First-principles data

Crystal	Symmetry	Case	experiment	Theory	Remark	Result
V4Zn5	I4/mmm	+0.8% biaxial strain in the (001) plane	unstrained V4Zn5 (I4/mmm): volume 14.22 Å³/atom (diffraction)	PBEsol	-	volume 13.5 Å³/atom
In3Ga5Te3Se5	P3m1	+1.6% biaxial strain in the (11-20) plane	-	r2SCAN+D3(BJ)	-	energy relative to the unstrained cell 2.198 meV/atom; mean in-plane stress, positive in tension 0.876 GPa
LiPbAlAs2	Pmmm	-	-	LDA	-	density of states within about 0.2 eV of the Fermi level 0.463 states/eV per atom
K₃NaO₈S₂	P3̄m1	under 5 GPa	K3NaO8S2 (P-3m1) at ambient pressure: volume 14.59 Å³/atom (diffraction)	PET-MAD-S 1.6 (machine-learned potential)	-	volume 13.0 Å³/atom
matlockite (PbFCl)	P4/nmm	-	-	PBE	-	mean electron mass 0.44 m_e
LaAlGa2O6	R3	-	-	r2SCAN	doubtful: it includes the strain energy of another functional's geometry	energy of formation -2.74 eV/atom
Cd₃SSe₂	P3̄m1	-	-	LDA	doubtful	density of states within about 0.2 eV of the Fermi level 0.185 states/eV per atom
TlInSeTe	Ima2	+2% biaxial strain in the (010) plane, other dimensions held	-	PBE	-	mean electron mass 0.45 m_e
C₂Ge₂Sn	R3m	-	-	PET-OMAD-S (machine-learned potential)	-	volume 15.3 Å³/atom
β-MgPd3	Pm-3m	-	-	CHGNet 0.3.0 (machine-learned potential)	-	shear modulus (Hill average) 23.69 GPa; Young's modulus (Hill average) 66.84 GPa; elastic constant C11 139.5 GPa; elastic constant C12 117.9 GPa; elastic constant C44 39.78 GPa; Poisson's ratio (Hill average) 0.411
ordered In₀.₅Al₀.₅Sb	R3m	(0001) biaxial strain, ε = -0.75%	-	PBEsol	-	mean electron mass 0.04 m_e
Al₂HfO₆Pb	R32	-	-	HSE06	-	theoretical band gap 3.53 eV
YSc6InN8	Pmm2	+0.75% biaxial strain in the (001) plane	-	PBE	-	volume 12.3 Å³/atom
Fe₂Pd₃Pt₃	P4mm	-	-	EAM (force field)	-	shear modulus (Hill average) 70.43 GPa; Young's modulus (Hill average) 191.8 GPa; elastic constant C11 291.1 GPa; elastic constant C12 202.7 GPa; elastic constant C13 200.3 GPa; elastic constant C33 287.4 GPa
CSnTi₂ MAX phase	-	-	-	r2SCAN	without LO-TO splitting	top optical phonon 609 cm-1
HfN (hafnium mononitride)	P6₃/mmc	+1.2% [0001] uniaxial strain	-	PBEsol	doubtful	mean Fermi velocity 5.134 10⁵ m/s